rock-salt SnSe in Fm-3m by PET-MAD-S 1.6 (machine-learned potential) -> volume 27.4 Å³/atom; vs lab value: volume = 27.27 Å³/atom (diffraction)
orthorhombic TiSiGe in No. 43 by SCAN -> density of states within about 0.4 eV of the Fermi level 0.339 states/eV per atom
tetragonal TaRe2 in No. 139 by GGA-PBEsol -> energy of formation -0.09 eV/atom
monoclinic LiSbSe2 in No. 8, (0 1 0) face, 5.7 Å thin film by GGA-PBE -> mean distance to the nearest neighbour 2.576 Å, distance between the film's outermost nuclei 3.111 Å, shortest distance between two atoms 2.538 Å
hexagonal Mg2Ag3In3 in No. 187, neutral Mg vacancy (site 1 of 2), cell size N_atoms = 24 by GGA-PBE -> mean outward shift of the defect site's first shell of neighbours -0.027 Å, largest shift of a host atom 0.325 Å
cubic SnSe2 in No. 227 by GGA-PBE -> energy of formation -0.33 eV/atom; vs lab value: SnSe2 (P-3m1): formation enthalpy = -124.7 kJ/mol (298 K)
1T-HfS2, free-standing 2D crystal, 1 layer thick by optB88-vdW -> electron affinity 5.32 eV
hexagonal BN in No. 187, free-standing 2D crystal, 1 layer thick by PBE0@PBE -> ionization energy 7.01 eV
wurtzite Si0.5Ge0.5, (10-10) face, 10.2 Å slab, dangling bonds saturated with H by HSE06@PBE (remark: doubtful: the k-mesh, or the interpolation on it, may be too coarse) -> electron affinity 3.26 eV
MnFe2Co in P3m1 by MEAM (force field) (remark: without LO-TO splitting) -> top optical phonon 276 cm-1
rhombohedral Ti2Te2P in No. 166, free-standing 2D crystal, layer count 3 by r2SCAN+D3(BJ) -> computed band gap 0.00 eV; vs lab value: bulk Ti2Te2P (rhombohedral tetradymite type, R-3m): band gap = 0 eV (metallic, no gap)
tetragonal RuNiAl2 in No. 123, (1 1 0) face, 6.3 Å thin film by GGA-PBE (remark: doubtful: it includes the strain energy of another functional's geometry) -> surface energy 1.90 J/m2
orthorhombic TaV in No. 65, (1 0 0) face, 9.6 Å thin film by GGA-PBE -> surface energy 2.37 J/m2
cubic ordered Cs0.25Rb0.75H in No. 221 by optB88-vdW -> elastic Debye temperature 193.3 K
monoclinic Zr4CN3 in No. 12 by SevenNet-l3i5 (machine-learned potential) -> bulk modulus 242 GPa
BaGa2As2 in P21/c, (010) surface, 4.9 Å film by GGA-PBEsol -> computed band gap 0.56 eV
tetragonal MnCoAl2 in No. 123 by LDA -> net moment 0.39 μB/atom
monoclinic Rh3Ni2 in No. 12, (1 0 0) face, 3.8 Å thin film by GGA-PBE -> mean distance to the nearest neighbour 2.519 Å, distance between the film's outermost nuclei 2.763 Å, shortest distance between two atoms 2.500 Å
orthorhombic IrNiGaBi in No. 31 by PET-OMat-S (machine-learned potential) -> volume 18.3 Å³/atom
rock-salt ZnO, (1 1 0) face, 7.7 Å thin film by BLYP+D3 -> surface energy 2.09 J/m2
WMoGe2Si2 in Cmmm, Ga substituting for Ge, 1 in 12 by GGA-PBE -> substitution energy -0.16 eV
rhombohedral ordered Cd0.5Hg0.5S0.5Se0.5 in No. 160, neutral Hg on the Cd site, cell size N_atoms = 28 by GGA-PBE -> mean outward shift of the defect site's first shell of neighbours 0.021 Å, largest shift of a host atom 0.022 Å
LaTe3, substitutional S impurity at the Te site (5-fold site) in a sheet, 1/24 substitution by WC -> density of states within about 0.4 eV of the Fermi level 0.264 states/eV per atom
H4NF in P63mc, O substituting for F, 25% O by PBE+D3 -> computed widest gap near the Fermi level 4.543 eV, computed gap between filled and empty levels 0.000 eV